We ran PET-OMat-S (machine-learned potential) on quaternary Heusler CrFeCoGa (F-43m) and found that its volume per atom is 12.3 Å³/atom. When ZrTiV4 (F-43m) is calculated with DFT (r2SCAN), the volume per atom is 15.6 Å³/atom. We ran HSE06+D3 on ε-indium(II) selenide and found that its calculated band gap is 1.22 eV. When it is measured, the band gap is 1.31 eV (4 K, near-band-edge photoluminescence peak). We ran SG4 on RbCaSbI6 (P312) (+1.5% equibiaxial strain in (0001), other strain components zero) and found that its wavenumber of the lowest-lying optical phonon at the Brillouin zone centre (negative if imaginary) is 15.88 cm^-1. We ran DFT (r2SCAN) on Sc2CoAg (P4/mmm) (pressure: 3 GPa) and found that its total magnetic moment per atom is 0.16 μB per atom. We ran PET-OMat-S (machine-learned potential) on Mn4GaAl (Cmmm) (-2.4% biaxial strain in the (001) plane) and found that its wavenumber of the lowest-lying optical phonon at the Brillouin zone centre (negative if imaginary) is 209.5 cm^-1. We ran HISS on MgCd4Hg3Se8 (P3m1) (on the lattice of MgCd4Hg3S8) and found that its calculated min. direct gap is 1.336 eV. When wurtzite-derived Mg2PN3 (-0.5% [001] uniaxial strain) is calculated with DFT (r2SCAN), the volume per atom is 10.8 Å³/atom. When unstrained Mg2PN3 (Cmc21) is measured, the volume is 10.87 Å³/atom (diffraction). We ran hybrid DFT (HSE06) on Nb3Rh (Fm-3m) (remark: doubtful: it includes the strain energy of another functional's geometry) and found that its enthalpy of formation is -0.30 eV per atom. We ran DFT (LDA) on B19 WIr (Pmma) (biaxial ε∥ = +0.8%, (001) plane) and found that its electronic DOS in a window of about ±0.2 eV centered on the Fermi energy is 0.600 states/eV per atom, its mean magnitude of the group velocity on the Fermi surface is 6.011 10⁵ m/s, its ΔE vs. the undeformed cell is 4.168 meV/atom and its mean in-plane stress (negative in compression) is 5.961 GPa. We ran DFT (r2SCAN) on Mg5CdZn4Sn2 (I4/mmm) (+2.4% biaxial strain in the (001) plane) (remark: without LO-TO splitting) and found that its highest optical phonon frequency at Γ is 233 cm^-1. When Ag2SbAlS4 (I-4) is calculated with DFT (r2SCAN), the mean electronic dielectric constant ε∞ is 7.214 and the n∞ (orientational average) is 2.686. When SbInO3 (Pnma) is calculated with r2SCAN+D4, the me* is 0.71 m_0. We ran DFT (PBEsol) on Ti2MoAl5 (Pmmm) and found that its θD from elastic constants is 540.6 K. When Pt4Pd3Si (I4/mmm) is calculated with WC, the calculated band gap is 0.00 eV. We ran DD-PBE0 on Al2STe2 (I41md) and found that its calculated band gap is 2.78 eV. When LaYCu2 (Amm2) is calculated with r2SCAN+SOC, the enthalpy of formation is -0.18 eV per atom. We ran hybrid DFT (HSE06) on InZn4Al2 (C2/m) and found that its electronic DOS in a window of about ±0.2 eV centered on the Fermi energy is 0.258 states/eV per atom. When TlSiP (R3m) is calculated with DFT (PBEsol), the enthalpy of formation is 0.19 eV per atom. When Y3In (P4/mmm) is calculated with DFT (r2SCAN), the density ρ is 5.225 g cm⁻³, the nearest-neighbor distance averaged over all atoms is 3.357 Å, the length of lattice vector a is 3.606 Å, the cell parameter along the c axis is 9.322 Å and the average nearest-neighbor distance at the 8-coordinate In site is 3.273 Å. We ran SevenNet-0 (machine-learned potential) on Zr2TiVN4 (I4/mmm) (remark: not the ground state) and found that its bulk modulus B is 289 GPa. We ran hybrid DFT (HSE06) on BSi2P (I-42d) and found that its me* is 0.29 m_0. We ran MS0 on BeCdGeO4 (I-4) and found that its directional harmonic mean hole mass ⟨1/mh*⟩⁻¹ is 1.825 m_0. We ran mBEEF on ScRhZnCd3 (R3m) and found that its enthalpy of formation is -0.19 eV per atom.